Computed values

Ni3Mg (I4/mmm) by r2SCAN -> energy of formation -0.01 eV per atom
MnTiF6 (Fm-3m) by HSE06 -> calculated band gap 3.44 eV
Mg4Pt2PdIn (R-3m) by r2SCAN -> energy of formation -0.67 eV per atom
SnGe (C2/m), under biaxial strain of +0.8% in the (001) plane by r2SCAN -> volume 29.0 Å³ per atom
Sb4S3Se2Te (P3m1), -0.75% uniaxial strain along [1-100] by r2SCAN+D3(BJ) -> volume 26.7 Å³ per atom
LaIrCoO6 (P312) by HSE06 (remark: doubtful) -> calculated band gap 1.04 eV
wurtzite HgTe (P63mc) by PET-MAD-S 1.6 (machine-learned potential) -> volume 35.6 Å³ per atom [experiment: HgTe (F-43m): volume = 33.85 Å³/atom (diffraction)]
CuSiO3 (Pmma), -2.4% biaxial strain in (001), no Poisson relaxation by PBEsol+DMFT (remark: not the ground state) -> largest lasting moment of a d shell in the paramagnet 0.853 μB, largest instantaneous moment of a d shell 0.934 μB
TiZrSnS6 (R-3), R-3 chemical order, 100% hetero-pairs by LDA (remark: doubtful: it includes the strain energy of another functional's geometry) -> energy relative to the R3 order -0.019 meV/atom
Ca2LaBiO6 (R-3) by r2SCAN -> energy of formation -2.62 eV per atom
CdZn5Se4Te2 (P31m), under biaxial strain of -0.8% in the (0001) plane by r2SCAN -> mean electron mass 0.12 electron masses
C2H4Sb4 (P21/c), under biaxial strain of +2% in the (010) plane by r2SCAN+D3(BJ) -> lattice constant a 3.694 Å, lattice constant b 16.28 Å, lattice constant c 12.58 Å, density 4.668 g/cm³, mean distance to the nearest neighbour 1.910 Å, shortest distance from C to its first shell of neighbours 2.142 Å
Y4GeBiSe2 (Imma), Imma chemical order, 62% hetero-pairs by GAM -> density of states within about 0.4 eV of the Fermi level 0.304 states/eV per atom
Zr3Pd4In2 (P-3m1), at p = 9 GPa by LDA -> density of states within about 0.2 eV of the Fermi level 0.522 states/eV per atom
Fe3Co6Ni2Pd4 (Cm), Cm chemical order, 67% hetero-pairs by HSE06 (remark: doubtful: the cells may be in different spin or electronic states, so their differences needn't come from the stated change) -> density of states within about 0.4 eV of the Fermi level 0.347 states/eV per atom, spin polarisation near the Fermi level -39.53 %
Ti3MoCo2Si3 (Amm2) by r2SCAN -> volume 13.5 Å³ per atom
Cr4Al11 (P-1), +2.4% uniaxial strain parallel to [100] by TM -> net moment 0.33 μB per atom
MoCo3Si5 (P3m1), in the unit cell of MoPt3Si5 by HSE06 (remark: doubtful: a control may not isolate what it is meant to, or may not be quite as described) -> density of states within about 0.2 eV of the Fermi level 0.248 states/eV per atom
K3SeO4F (P-43m) by MS2 -> mean electron mass 0.59 electron masses
GaAl4AsSb4 (Imm2) by PBEsol -> energy of formation -0.15 eV per atom
VIr4Co3 (I4/mmm) by PET-OMat-S (machine-learned potential) -> bulk modulus 237 GPa
La5ZnPb3 (P63/mcm), under biaxial strain of +1.6% in the (0001) plane by PET-OMAD-S (machine-learned potential) -> volume 31.3 Å³ per atom
Ta2W3Ni (C2), at 8 GPa by PBEsol -> density of states within about 0.2 eV of the Fermi level 0.886 states/eV per atom
YIn5AlN7 (R3m) by r2SCAN -> calculated smallest direct gap 1.170 eV